compound & space group & system & theory & remark & result & experiment \\
\hline
α-quartz GeO2 & P3221 & N substituting for O, 5.56% N & HSE06@PBE & doubtful & calculated width of the largest electronic gap close to E$_{F}$ 3.216 eV & undoped GeO2 (hexagonal, quartz type, P3121): band gap = 6.6 eV \\
zinc-blende InAs & F-43m & Mg substituting for In, 25% Mg & r2SCAN meta-GGA & - & calculated width of the largest electronic gap close to E$_{F}$ 0.670 eV; calculated energy gap between occupied and unoccupied states 0.000 eV & undoped InAs (F-43m): band gap = 0.35 eV (bulk) \\
hafnium zirconium oxide (HfZrO$_{4}$) & Pc & - & HSE06@PBE & - & calculated width of the largest electronic gap close to E$_{F}$ 5.675 eV; calculated energy gap between occupied and unoccupied states 5.675 eV & - \\
zirconium titanium oxide (ZrTiO$_{4}$) & I$\bar{4}$m2 & neutral $\mathrm{Zr_{Ti}}$ center, under -1% of biaxial strain in the (001) plane, 30-atom cell & DFT (PBE) & - & calculated width of the largest electronic gap close to E$_{F}$ 2.563 eV; calculated energy gap between occupied and unoccupied states 2.563 eV & undoped ZrTiO4 (alloy, Pbcn): band gap = 3.65 eV (diffuse reflectance at room temperature) \\
aluminum nitride (AlN) & - & neutral $\mathrm{H_{i}}$ center, 36-atom cell & r2SCAN meta-GGA & - & calculated width of the largest electronic gap close to E$_{F}$ 1.880 eV; calculated energy gap between occupied and unoccupied states 0.836 eV & undoped AlN (2H, P63mc): band gap = 6.2 eV (300 K) \\
15R-ZnS & R3m & neutral $\mathrm{V_{S}}$ center (site 3 of 5), 40-atom cell & HSE06 hybrid DFT & - & calculated width of the largest electronic gap close to E$_{F}$ 2.627 eV; calculated energy gap between occupied and unoccupied states 2.627 eV & undoped ZnS (zincblende, F-43m): band gap = 3.85 eV (19 K, measured value quoted from literature) \\
cadmium zinc oxide (CdZn$_{2}$O$_{3}$) & P6$_{3}$mc & neutral $\mathrm{V_{O}}$ center (next to 1 Cd and 3 Zn), 36-atom cell & r²SCAN0 & - & calculated width of the largest electronic gap close to E$_{F}$ 2.278 eV; calculated energy gap between occupied and unoccupied states 2.278 eV & - \\
mixed-valence perovskite CsAuCl$_{3}$ & - & neutral $\mathrm{Cu_{i}}$ center, 30-atom cell & r2SCAN meta-GGA & doubtful: the moment doesn't fit the electron count, so bands are partly filled on this k-mesh & calculated width of the largest electronic gap close to E$_{F}$ 1.551 eV; calculated energy gap between occupied and unoccupied states 0.000 eV & - \\